{"compound": "BaPbSn2O6", "space_group": "P4/mmm", "system": "-0.5% uniaxial strain along [001]", "method": "r2SCAN", "lattice constant a [Å]": 4.114, "lattice parameter c [Å]": 8.170, "ρ_calc [g/cm³]": 8.139, "⟨dNN⟩ [Å]": 2.215, "minimum first-shell coordination distance d_min of O [Å]": 2.023, "maximum first-shell bond length around oxygen [Å]": 2.062}
{"compound": "In2GaAl2Sb5", "space_group": "Cm", "system": "-4.5% biaxial strain in the (001) plane", "method": "r2SCAN", "lattice constant a [Å]": 14.14, "b [Å]": 4.266, "lattice parameter c [Å]": 11.05, "ρ_calc [g/cm³]": 5.352, "⟨dNN⟩ [Å]": 2.649, "minimum first-shell coordination distance d_min of Al [Å]": 2.609}
{"compound": "HfSnO4", "space_group": "Cmmm", "method": "PBE", "lattice constant a [Å]": 6.847, "b [Å]": 6.897, "lattice parameter c [Å]": 3.223, "ρ_calc [g/cm³]": 7.882, "⟨dNN⟩ [Å]": 2.093, "minimum first-shell coordination distance d_min of O [Å]": 2.086}
{"compound": "W2GeSi3", "space_group": "Amm2", "system": "+1.6% biaxial strain in the (001) plane", "method": "PBEsol", "lattice constant a [Å]": 4.640, "b [Å]": 4.644, "lattice parameter c [Å]": 7.864, "ρ_calc [g/cm³]": 10.28, "⟨dNN⟩ [Å]": 2.598, "minimum first-shell coordination distance d_min of W [Å]": 2.614}
{"compound": "orthorhombic ordered Sn0.25Ge0.75O2", "space_group": "Cmmm", "method": "PBEsol", "lattice constant a [Å]": 6.336, "b [Å]": 6.427, "lattice parameter c [Å]": 5.953, "ρ_calc [g/cm³]": 6.364, "⟨dNN⟩ [Å]": 1.909}
{"compound": "La2ScBiO6", "space_group": "P4/mmm", "system": "at 3 GPa", "method": "PBEsol", "lattice constant a [Å]": 4.179, "lattice parameter c [Å]": 8.365, "ρ_calc [g/cm³]": 7.134, "⟨dNN⟩ [Å]": 2.196, "mean bond length between the Bi site and its 6 nearest neighbours [Å]": 2.130}
{"compound": "trigonal Nb2Zn2Ni2O9", "space_group": "P-3c1", "method": "PBE+U", "lattice constant a [Å]": 5.231, "lattice parameter c [Å]": 14.26}
{"compound": "ST12 Ge", "system": "-1.2% uniaxial strain along [110]", "method": "PBE", "lattice constant a [Å]": 5.990, "lattice parameter c [Å]": 7.191, "ρ_calc [g/cm³]": 5.609, "⟨dNN⟩ [Å]": 2.518, "minimum first-shell coordination distance d_min of Ge [Å]": 2.518, "maximum first-shell bond length around germanium [Å]": 2.550, "experiment": "Ge (γ, tP12, P43212): density 5880 kg/m³ (metastable, decompressed from high pressure); unstrained Ge (γ, tP12, P41212): a = 5.93, c = 6.98 Å (metastable, decompressed from β-Ge)"}
{"compound": "monoclinic AlY2BN4", "space_group": "Cm", "system": "at 7.5 GPa", "method": "r2SCAN", "lattice constant a [Å]": 10.82, "b [Å]": 3.316, "lattice parameter c [Å]": 6.143, "ρ_calc [g/cm³]": 4.563, "⟨dNN⟩ [Å]": 1.766, "minimum first-shell coordination distance d_min of Y [Å]": 2.142}
{"compound": "monoclinic MnCa3O4", "space_group": "C2/m", "system": "+0.5% biaxial strain in the (010) plane", "method": "PBEsol", "lattice constant a [Å]": 10.98, "b [Å]": 3.309, "lattice parameter c [Å]": 5.771, "ρ_calc [g/cm³]": 3.844, "⟨dNN⟩ [Å]": 2.313, "minimum first-shell coordination distance d_min of O [Å]": 2.282}
{"compound": "orthorhombic VZnRbF6", "space_group": "Imma", "method": "PBE+U", "lattice constant a [Å]": 7.330, "b [Å]": 7.597, "lattice parameter c [Å]": 10.60}
{"compound": "rhombohedral WHf4C5", "space_group": "R-3m", "system": "-0.5% biaxial strain in the (0001) plane", "method": "PBEsol", "lattice constant a [Å]": 3.197, "lattice parameter c [Å]": 39.55, "ρ_calc [g/cm³]": 13.63, "⟨dNN⟩ [Å]": 2.254, "minimum first-shell coordination distance d_min of Hf [Å]": 2.273, "maximum first-shell bond length around hafnium [Å]": 2.295}
{"compound": "CuMnO2", "space_group": "P4/mmm", "system": "at 1.5 GPa", "method": "PBE", "lattice constant a [Å]": 2.907, "lattice parameter c [Å]": 4.902, "ρ_calc [g/cm³]": 6.033, "⟨dNN⟩ [Å]": 2.056, "minimum first-shell coordination distance d_min of Cu [Å]": 2.056, "maximum first-shell bond length around copper [Å]": 2.056, "experiment": "CuMnO2 (crednerite, C2/m) at ambient pressure: density 5.49 g/cm³ (calculated from cell)"}
{"compound": "γ-TiAl", "space_group": "P4/mmm", "method": "PBE", "lattice constant a [Å]": 2.821, "lattice parameter c [Å]": 4.077, "ρ_calc [g/cm³]": 3.830, "⟨dNN⟩ [Å]": 2.821, "experiment": "TiAl (tetragonal P4/mmm): a = 2.826, c = 4.074 Å (phase in multiphase Dy-doped Ti-Al alloy, XRD Rietveld refinement); TiAl (γ, P4/mmm): density 3.7 g/cm³"}
{"compound": "orthorhombic Al3B5N8", "space_group": "Amm2", "system": "at 2 GPa", "method": "r2SCAN+D3(BJ)", "lattice constant a [Å]": 2.652, "b [Å]": 13.04, "lattice parameter c [Å]": 9.510, "ρ_calc [g/cm³]": 2.495, "⟨dNN⟩ [Å]": 1.506, "minimum first-shell coordination distance d_min of B [Å]": 1.420}
{"compound": "tetragonal RuTa", "system": "+2% biaxial strain in the (110) plane", "method": "PBEsol", "lattice constant a [Å]": 3.015, "lattice parameter c [Å]": 3.458, "ρ_calc [g/cm³]": 14.92, "⟨dNN⟩ [Å]": 2.708, "minimum first-shell coordination distance d_min of Ru [Å]": 2.708, "maximum first-shell bond length around ruthenium [Å]": 3.458, "experiment": "unstrained RuTa (L1_0, P4/mmm): density 14.83 g/cm³; unstrained RuTa (P4/mmm): a = 3.02, c = 3.37 Å (diffraction)"}
{"compound": "orthorhombic Sn8AuNi", "space_group": "C222", "method": "PBE", "lattice constant a [Å]": 6.520, "b [Å]": 11.64, "lattice parameter c [Å]": 6.558, "ρ_calc [g/cm³]": 8.041, "⟨dNN⟩ [Å]": 2.757}
{"compound": "orthorhombic CuGd2RbS4", "space_group": "Cmcm", "method": "PBE+U", "lattice constant a [Å]": 4.027, "b [Å]": 13.92, "lattice parameter c [Å]": 13.91, "experiment": "a = 4.003, b = 13.71, c = 13.815 Å (153 K, diffraction, on the paper's own axes)"}
{"compound": "rhombohedral ordered Sn0.75Si0.25O2", "space_group": "R-3", "system": "-0.5% biaxial strain in the (0001) plane", "method": "PBEsol", "lattice constant a [Å]": 6.873, "lattice parameter c [Å]": 8.841, "ρ_calc [g/cm³]": 7.055, "⟨dNN⟩ [Å]": 1.899, "minimum first-shell coordination distance d_min of Si [Å]": 1.828, "maximum first-shell bond length around silicon [Å]": 1.828}
{"compound": "monoclinic MoFe2Sr3O9", "space_group": "C2/m", "method": "PBE+U", "lattice constant a [Å]": 17.73, "b [Å]": 8.004, "lattice parameter c [Å]": 5.601, "angle β between the conventional lattice vectors a and c [°]": 108.3}
{"compound": "β-FeB", "system": "no spin", "method": "PBE", "lattice constant a [Å]": 5.195, "b [Å]": 3.097, "lattice parameter c [Å]": 3.897, "ρ_calc [g/cm³]": 7.061, "⟨dNN⟩ [Å]": 1.965, "experiment": "FeB (Pnma): a = 5.51, b = 2.95, c = 4.06 Å (powder, room-temperature XRD, on the paper's own axes), density 6.75 g/cm³"}
{"compound": "trigonal BiSbTe", "space_group": "P3m1", "system": "+1.5% uniaxial strain along [1-100]", "method": "PBEsol", "lattice constant a [Å]": 4.415, "lattice parameter c [Å]": 17.43, "ρ_calc [g/cm³]": 7.847, "⟨dNN⟩ [Å]": 3.030, "minimum first-shell coordination distance d_min of Sb [Å]": 2.986, "maximum first-shell bond length around antimony [Å]": 3.173}
{"compound": "tetragonal Sn2AlLiP4", "space_group": "I-4", "system": "at 3 GPa", "method": "PBE", "lattice constant a [Å]": 5.611, "lattice parameter c [Å]": 11.36, "ρ_calc [g/cm³]": 3.669, "⟨dNN⟩ [Å]": 2.405, "minimum first-shell coordination distance d_min of Al [Å]": 2.369, "maximum first-shell bond length around aluminum [Å]": 2.369}
{"compound": "bcc Fe", "space_group": "Im-3m", "method": "PBEsol", "lattice constant a [Å]": 2.789, "ρ_calc [g/cm³]": 8.553, "⟨dNN⟩ [Å]": 2.415, "experiment": "a = 2.86 Å, density 7.9 g/cm³ (bcc, 298 K)"}